{"compound": "tetradymite-type Bi2Te2Se", "space_group": "R-3m", "method": "Boltzmann equation in r²SCAN+rVV10", "relative coherence contribution to the lattice thermal conductivity at room temperature (BTE, r2SCAN) [%]": 6.00, "max-to-min anisotropy ratio of the phonon thermal conductivity at room temperature from r²SCAN BTE calculations": 3.42, "minimum over directions of the lattice thermal conductivity (LTC) at room temperature using r²SCAN with a dispersion correction [W m⁻¹ K⁻¹]": 0.71, "average frequency-normalised phonon broadening at room temperature from r2SCAN including dispersion interactions [%]": 3.1, "lattice thermal conductivity (κxx + κyy + κzz)/3 at room temperature (r2SCAN, BTE) [W m⁻¹ K⁻¹]": 1.86, "lab value": "thermal conductivity 0.013 W/(cm K) (300 K, lattice part, n-type)"}
{"compound": "Co5Al4Ge", "space_group": "R-3m", "method": "r²SCAN", "magnetic moment [μ_B/atom]": 0.00}
{"compound": "antifluorite sodium monoxide", "system": "(111) facet", "method": "r²SCAN", "VBM depth below vacuum [eV]": 3.16}
{"compound": "Zn2PN3", "space_group": "Cmc21", "method": "DD-RSH-CAM with spin-orbit coupling", "calculated smallest vertical gap relative to the band gap Eg, both from DD-RSH-CAM [eV]": 0.89}
{"compound": "CuBSeS", "space_group": "I2_12_12_1", "method": "DD-RSH-CAM with spin-orbit coupling", "calculated smallest vertical gap relative to the band gap Eg, both from DD-RSH-CAM [eV]": 0.01}
{"compound": "Cu3TaTe3S", "space_group": "R3m", "method": "r²SCAN+rVV10", "mean atomic volume [A^3/atom]": 24.4}
{"compound": "AgMg2InS4", "space_group": "Cm", "method": "r²SCAN", "ΔHf [eV/atom]": -1.09}
{"compound": "Mg3Ag2", "space_group": "I4/mmm", "method": "r²SCAN", "magnetic moment [μ_B/atom]": 0.00}
{"compound": "Ti4GaC2", "space_group": "P6_3/mmc", "method": "r²SCAN+rVV10", "magnetic moment [μ_B/atom]": 0.00}
{"compound": "wolframite-type scandium orthoniobate", "method": "DD-r²SCANH with spin-orbit coupling", "DD-r²SCANH direct–fundamental gap difference Eg,dir − Eg [eV]": 0.05}
{"compound": "BeAl2SiN4", "space_group": "I-4", "method": "HSE", "calculated band gap [eV]": 4.68}
{"compound": "Mg2ZnTe3", "space_group": "Cmc2_1", "method": "r²SCAN", "crystal density [g/cm^3]": 4.29, "E_compound − E_competing phases [meV per atom]": 12, "cohesive energy of the solid [eV/atom]": 2.84}
{"compound": "monoclinic lithium metastannate", "space_group": "C2/c", "method": "HSE", "calculated minimum direct energy gap [eV]": 5.32, "calculated electronic band gap Eg with SOC included [eV]": 5.19, "crystal density [g/cm^3]": 5.04, "E_compound − E_competing phases [meV per atom]": -39, "lab value": "density 4.98 g/cm³ (β, single crystal, X-ray density, X-ray diffraction)"}
{"compound": "Li3CuF6", "space_group": "R-3", "system": "(14-50) facet", "method": "r²SCAN", "surface energy σ [J/m²]": 0.50}
{"compound": "silver tetrafluoroaurate", "space_group": "I4/mcm", "system": "(111) facet", "method": "r²SCAN", "surface energy σ [J/m²]": 0.36}
{"compound": "SrAg2SiS4", "space_group": "I222", "method": "r²SCAN", "crystal density [g/cm^3]": 4.34, "E_compound − E_competing phases [meV per atom]": -16, "cohesive energy of the solid [eV/atom]": 4.01, "lab value": "SrAg2SiS4 (tetragonal, I-42m): density 4.379 g/cm³ (X-ray density)"}
{"compound": "Sc3Co4P4", "space_group": "Immm", "method": "r²SCAN", "crystal density [g/cm^3]": 5.71, "E_compound − E_competing phases [meV per atom]": 34, "cohesive energy of the solid [eV/atom]": 5.11, "D(EF) [per eV per atom]": 0.37}
{"compound": "Sc9Mg3O2", "space_group": "P-3m1", "method": "r²SCAN+rVV10", "ratio of the second-largest to the largest principal plasma energy": 1, "planar-surface αs [%]": 46, "daylight transmittance at a film thickness of 10 nm [%]": 34, "plasmonic figure of merit −ε′/ε″ at 1550 nm": 0.07, "reflectance at 1550 nm [%]": 64, "variation of reflectance R with polarisation at 1550 nm [points]": 2}
{"compound": "Mg2Ga2Te2Se3", "space_group": "P-3m1", "system": "carriers: holes", "method": "a model fitted to full electron-phonon transport (PBEsol, on bands fitted to HSE06's, with spin-orbit coupling)", "highest direction-averaged hole power factor (PF), modeled by a fit to full matrix elements [μW/(cm K²)]": 2.5}
{"compound": "ZnScGaO4", "space_group": "R3m", "method": "r²SCAN+rVV10", "ΔHf [eV/atom]": -2.63}
{"compound": "Hf2ZnC", "space_group": "Cmcm", "method": "r²SCAN", "calculated band gap [eV]": 0.00}
{"compound": "MgNi4O8", "space_group": "R-3m", "method": "harmonic phonons (r²SCAN+U, with PBEsol+U's Born charges)", "lowest optical phonon frequency at Γ from r2SCAN+U (negative if imaginary) [cm-1]": 182, "⟨ωph⟩ (r2SCAN+U) [cm-1]": 442, "zero-point energy (r2SCAN+U) [meV per atom]": 82.2, "phonon ω_max (r2SCAN+U) [cm-1]": 683, "harmonic volumetric heat capacity at 298 K (r2SCAN+U) [MJ/(m³·K)]": 2.726}
{"compound": "YSc(BO3)2", "space_group": "R-3", "method": "r²SCAN", "remark": "without LO-TO splitting", "highest optical phonon frequency at Γ [cm-1]": 1241}
{"compound": "Cu2CoB2O6", "space_group": "P2_1/c", "method": "r²SCAN+U", "mean atomic volume [A^3/atom]": 9.9, "lab value": "volume 9.90 Å³/atom (diffraction)"}
{"compound": "Sr2RhHfO6", "space_group": "C2/m", "system": "(31-1) facet", "method": "r²SCAN", "surface energy σ [J/m²]": 1.42}
{"compound": "Sr6SnO8", "space_group": "Fm-3m", "method": "r²SCAN", "lattice contribution to the thermal conductivity along a at room temperature (Boltzmann transport, r2SCAN functional) [W m⁻¹ K⁻¹]": 5.39, "κph(300 K) parallel to b from the Peierls–Boltzmann equation at the r²SCAN level [W m⁻¹ K⁻¹]": 5.39, "r2SCAN BTE lattice thermal conductivity along c at room temperature [W m⁻¹ K⁻¹]": 5.39, "phonon mean free path at 50% cumulative lattice thermal conductivity at room temperature (BTE, r2SCAN) [nm]": 54.6, "κL (avg., isotopically pure, 300 K, r2SCAN-BTE) [W m⁻¹ K⁻¹]": 5.42, "τ_4ph⁻¹/τ_tot⁻¹ for heat-carrying modes (r2SCAN-BTE, T = 300 K) [%]": 5.4}
{"compound": "chalcopyrite CdSnP2", "space_group": "I-42d", "system": "temperature: 300, mass of: Sn, mass: 72.6", "method": "Boltzmann equation in r²SCAN, with Sn's mass set to 72.6", "wave-like tunneling fraction of the lattice thermal conductivity at room temperature from the Boltzmann transport equation in r2SCAN with the mass of one element altered [%]": 1.29, "Γ_4ph/Γ_total of heat-carrying phonons at room temperature (r2SCAN, BTE, mass of one element changed) [%]": 14.4, "Λ50 at room temperature (phonon BTE, r2SCAN, mass of one element changed) [nm]": 319.8, "κL along a at room temperature (BTE, r2SCAN, one element's mass modified) [W m⁻¹ K⁻¹]": 13.27, "κL along b at room temperature (r2SCAN, phonon BTE, modified mass for one element) [W m⁻¹ K⁻¹]": 13.27, "κph ∥ c (300 K, phonon BTE, DFT-r2SCAN, modified mass for one element) [W m⁻¹ K⁻¹]": 13.36}
{"compound": "β′-As2Te3", "space_group": "P21/m", "method": "r²SCAN+D4 with independent particles and HSE06's gap, at long wavelengths", "IPA birefringence Δn(0) in the static limit": 0.864, "long-wavelength refractive index (IPA)": 6.11, "lab value": "As2Te3 (phase not stated): refractive index 3.8 (film, wavelength 1-8 um)"}
{"compound": "In3SbSe6", "space_group": "C2/m", "method": "r²SCAN+rVV10", "magnetic moment [μ_B/atom]": 0.00}
{"compound": "HfZr4O", "space_group": "C2/c", "system": "(40-1) facet", "method": "r²SCAN", "surface energy σ [J/m²]": 2.01}
{"compound": "NiPtGe2", "space_group": "P21/m", "method": "Eliashberg theory (on r²SCAN's linear response, with PBEsol's spin-orbit correction)", "Sommerfeld constant from r2SCAN with any spin-orbit coupling correction included [mJ/(mol K²)]": 4.68, "anisotropic Eliashberg Tc (r2SCAN, with any spin-orbit correction) [K]": 0.1, "electron-phonon coupling constant λ": 0.37, "isotropic Migdal–Eliashberg critical temperature [K]": 0.1, "λL (clean limit) [nm]": 51, "clean-limit coherence length (r2SCAN, with any SOC correction) [nm]": 4991}
{"compound": "Cu2ZnSiTeSe3", "space_group": "Cm", "method": "r²SCANh", "calculated minimum direct energy gap [eV]": 1.32, "calculated electronic band gap Eg with SOC included [eV]": 1.27, "crystal density [g/cm^3]": 5.42, "E_compound − E_competing phases [meV per atom]": 22}